DFT results

## MgCd4S3Te2 (R3m), -1.5% uniaxial strain along [0001]
HSE06 results
mean transverse strain: 0.453 %

## Mg2Cd3S2Te3 (R3m), on the lattice of Mg2Zn3S2Te3
PBEsol results
calculated smallest direct gap: 0.466 eV

## Rb2KNb3O9 (rubidium potassium niobium oxide) (P3m1), at 12 GPa
HSE06 results
lattice constant a: 5.579 Å
lattice constant c: 6.847 Å
density: 5.692 g/cm³
mean distance to the nearest neighbour: 2.060 Å
shortest distance from Nb to its first shell of neighbours: 1.888 Å
longest distance from Nb to its first shell of neighbours: 1.893 Å

## UPSe (P4/nmm), +0.8% uniaxial strain along [001]
MACE-MPA-0 (machine-learned potential) results
volume: 20 Å³/atom
experimental value: unstrained UPSe (P4/nmm): volume 21.30 Å³/atom (diffraction)

## In7GaAs4P4 (Pm)
sX-LDA results
calculated band gap: 0.4 eV

## intermetallic PdAuIn4 (P4/mmm)
PBEsol results
density of states within about 0.2 eV of the Fermi level: 0.330 states/eV per atom

## α-Bi2SeO5, +3% biaxial strain in the (010) plane
r2SCAN+D3(BJ) results
longest distance from Se to its first shell of neighbours: 1.720 Å
strain normal to the (010) plane: -2.043 %

## intermetallic CrPt5 (P4/mmm), -1% biaxial strain in the (001) plane
PBEsol results
lattice constant a: 2.680 Å
lattice constant c: 11.90 Å
density: 19.97 g/cm³
mean distance to the nearest neighbour: 2.640 Å
shortest distance from Pt to its first shell of neighbours: 2.600 Å
longest distance from Pt to its first shell of neighbours: 2.837 Å

## PuB2C (R-3m), +4.5% biaxial strain in the (10-10) plane
r2SCAN results
net magnetic moment: 1.2 μB/atom

## intermetallic Hf4Ru3Zn (P4/mmm), at 4 GPa
r2SCAN+SOC results
density of states within about 0.2 eV of the Fermi level: 0.203 states/eV per atom

## AsTe (Fm-3m), +0.5% uniaxial strain along [001]
r2SCAN+D3(BJ) results
volume: 25 Å³/atom

## intermetallic Ir2AgZn5 (I4/mmm)
r2SCAN results
lattice constant a: 5.511 Å
lattice constant c: 7.405 Å
density: 12.10 g/cm³
mean distance to the nearest neighbour: 2.688 Å
shortest distance from Ir to its first shell of neighbours: 2.688 Å
longest distance from Ir to its first shell of neighbours: 2.755 Å

## Cd2SeTe (P3m1), +4.5% shear strain between [0001] and [11-20]
RS-DDH results
calculated smallest direct gap: 1.061 eV

## CH4N2Te (P4/nmm)
RS-DDH results
calculated band gap: 4.7 eV

## Hf4TiBN4 (I4/m)
LDA results
density of states within about 0.2 eV of the Fermi level: 0.289 states/eV per atom

## CdS (P63mc)
PBEsol results
density: 4.834 g/cm³
mean distance to the nearest neighbour: 2.526 Å
lattice constant a: 4.127 Å
lattice constant c: 20.19 Å
mean distance from the Cd site to its 4 nearest neighbours: 2.526 Å
experimental value: CdS (greenockite, hexagonal, P63mc): density 4.82 g/cm³